DFT results

HSE06+D3(BJ) run on monoclinic ordered Al₀.₇₅Ga₀.₂₅Te₀.₂₅Se₀.₂₅S₀.₅ (space group Cm) finished: strong-absorption edge at α = 10 × 10⁴ cm⁻¹ = 3.305 eV, R at 589 nm = 21.79 %, refractive index at 589 nm = 2.751, optical constant k at λ = 589 nm = 0.011, refractive index at 193 nm = 2.478, optical constant k at λ = 193 nm = 2.365
mBEEF run on kesterite Cu₂ZnGeS₄ finished: strong-absorption edge at α = 10 × 10⁴ cm⁻¹ = 1.896 eV, R at 589 nm = 30.89 %, refractive index at 589 nm = 3.145, optical constant k at λ = 589 nm = 1.010, refractive index at 193 nm = 2.765, optical constant k at λ = 193 nm = 1.172 [expt.: refractive index = 2.65 (at 886 nm, variable-angle spectroscopic ellipsometry)]